When antifluorite dirubidium sulfide (pressure: 1 GPa) is calculated with GGA-PBEsol, the calculated minimum direct band gap is 2.598 eV.

We ran PBE0 on trigonal Cd6SSe2Te3 in P3m1 and found that its calculated minimum direct band gap is 1.717 eV.

We ran r2SCAN+D4 on trigonal Cu2MgSiO4 in P-3m1 (pressure: 6 GPa) and found that its calculated E_gap is 0.0 eV.

Experimentally, GeO2 (rutile, P42/mnm) at ambient pressure has a highest zone-centre phonon of 870 cm⁻¹ (single crystal, B2g, Raman). When cubic germanium(IV) oxide in Pa-3 (pressure: 3 GPa) is calculated with rigid-ion Morse (force field) (remark: without LO-TO splitting), the highest Γ-point phonon frequency is 925 cm^-1.

We ran GGA-PBEsol on tetragonal SrAl2ZrO6 in P4/mmm (pressure: 9 GPa) and found that its (V − V_0)/V_0 is -3.906 %.

When monoclinic HfZrSn2S8 in Pm ((001) in-plane biaxial strain of -1%) is calculated with r2SCAN+D3(BJ), the electron effective mass is 0.72 m_e.

When rhombohedral Pb6PAs3 in R-3m ((0001) in-plane biaxial strain of +0.5%) is calculated with rev-vdW-DF2, the cell volume per atom is 35 Å3/atom.

We ran LDA on MgMnS2 in R3m (remark: not the ground state) and found that its electron effective mass is 2.33 m_e.

When HfZr3O8 in Amm2 (+1.5% uniaxial strain along [100]) is calculated with PET-OMAD-S (machine-learned potential), the energy difference ΔE with respect to the unstrained lattice is 1.826 meV/atom and the σ (uniaxial, tension positive) is 3.570 GPa.

When monoclinic HgBiO2 in C2/m is calculated with r²SCAN (remark: doubtful: it includes the strain energy of another functional's geometry), the total energy with respect to the P63/mmc structure is -192.0 meV/atom.

We ran LDA on tetragonal ScAlN2 in P4/mmm and found that its ΔE_f is -2.0 eV per atom.

When SrTiO3 (Pm-3m) at ambient pressure is measured, the volume is 11.85 Å³/atom (diffraction). When tetragonal strontium titanium trioxide in P4mm (pressure: 20 GPa) is calculated with PBE+SOC, the cell volume per atom is 11 Å3/atom.

We ran GGA-PBEsol on γ-CuBr in F-43m (+2% uniaxial strain along [111]) and found that its lowest Γ-point phonon frequency excluding acoustic modes (imaginary reported as negative) is 142.2 cm^-1.

We ran LDA on trigonal GaSbP2 in P3m1 (at the lattice parameters of GaAlP2) and found that its mean NN distance is 2.325 Å and its mean Sb-site bond distance (CN = 4) is 2.501 Å.

We ran PW91 on tetragonal HgSnS2 in P4/mmm and found that its lowest Γ-point phonon frequency excluding acoustic modes (imaginary reported as negative) is 42.45 cm^-1.

We ran r²SCAN on ZrSb2 in Fddd (-1.5% biaxial strain in the (100) plane) and found that its density of states within about 0.2 eV of the Fermi energy is 0.589 states/eV per atom.